PBEsol+DMFT gives MnAuGa₂ (space group No. 51) a calculated band gap of 0.00 eV.

GGA-PBEsol gives a (101)-oriented Rh₃Si surface (space group No. 140) (film thickness 10.8 Å) a calculated band gap of 0.00 eV.

LDA gives the (010) surface of In5As2Sb3 (space group Cm) (6.7 Å film) a calculated band gap of 0.32 eV. In experiments on bulk InAs0.4Sb0.6 (alloy, F-43m), the optical gap is 0.1 eV (298 K, approximate composition of gap minimum; may be raised by Moss-Burstein shift, optical absorption).

GGA-PBEsol gives a film, in (001) orientation, of HfZr₂Rh₃ (around 15 Å in thickness, indices relative to the ordered structure's axes, outermost Rh exchanged for Ir) a calculated band gap of 0.00 eV.

HSE predicts that InGaAl₄Sb₄As₂ (space group No. 8) has a calculated band gap of 0.84 eV.

r²SCAN gives the (100) surface of BaPtIn3 (space group P4/nmm) (4.8 Å film) a calculated band gap of 0.00 eV.

HSE predicts that the (001) surface of BeTl2GeTe4 (space group I-42m) (9.8 Å film) has a calculated band gap of 0.70 eV.

HSE predicts that a (010)-oriented Ti₅WGe₂Si₂ surface (space group No. 65) (film thickness 4.4 Å) has a calculated band gap of 0.00 eV.

HSE gives a (100)-oriented Mg₂Si surface (space group No. 129) (film thickness 10.3 Å) a calculated band gap of 0.00 eV. When bulk Mg2Si (Fm-3m) is measured, the band gap is 0.77 eV (extrapolated to 0 K).

HSE predicts that a (0001)-oriented Ir₂CoAl₄ surface (space group No. 166) (film thickness 13.3 Å) has a calculated band gap of 0.00 eV.

N12 predicts that Y₄CuIn (space group No. 11) has a calculated band gap of 0.00 eV.

GGA-PBEsol gives a (010)-oriented Ge₃O₄ surface (space group No. 55) (film thickness 20.9 Å) a calculated band gap of 1.68 eV.

HSEsol predicts that Ca3HfZr2N6 (space group C2/m) has a calculated band gap of 1.34 eV.

r²SCAN predicts that a (100)-oriented NaHgPS₄ surface (space group No. 82) (film thickness 9.5 Å) (remark: doubtful: the cells may differ in a second way, such as a distortion that only some of them made, so their differences needn't come from the stated change) has a calculated band gap of 2.73 eV.

r²SCAN predicts that a (101)-oriented Fe₆Co₂N surface (space group No. 139) (film thickness 12.3 Å) has a calculated band gap of 0.00 eV.

LDA predicts that the (110) surface of CaLa2Cu3 (space group P4/mmm) (10.0 Å film) has a calculated band gap of 0.00 eV.

HSE gives a (112̄0)-oriented FrZnAs surface (space group No. 187) (film thickness 8.5 Å) a calculated band gap of 1.52 eV.

HSE gives Zn₄Sn₃SiP₈ (space group No. 5) a calculated band gap of 1.98 eV.

HSE predicts that a (100)-oriented LaPdSn₂ surface (space group No. 63) (film thickness 11.2 Å) has a calculated band gap of 0.00 eV.

HSE predicts that a (112̄0)-oriented CsHSe surface (space group No. 160) (film thickness 16.8 Å) has a calculated band gap of 3.68 eV.

HSE predicts that a (100)-oriented Y₂Pd₂In surface (space group No. 127) (film thickness 7.7 Å) has a calculated band gap of 0.00 eV.

HSE predicts that a (110)-oriented K₂GeF₆ surface (space group No. 225) (film thickness 8.7 Å) has a calculated band gap of 8.46 eV.

LDA predicts that a (101)-oriented CaPd₂Au₄ surface (space group No. 139) (film thickness 12.7 Å) has a calculated band gap of 0.00 eV.

HSE12 predicts that HfTiS4 (space group P21) has a calculated band gap of 1.39 eV.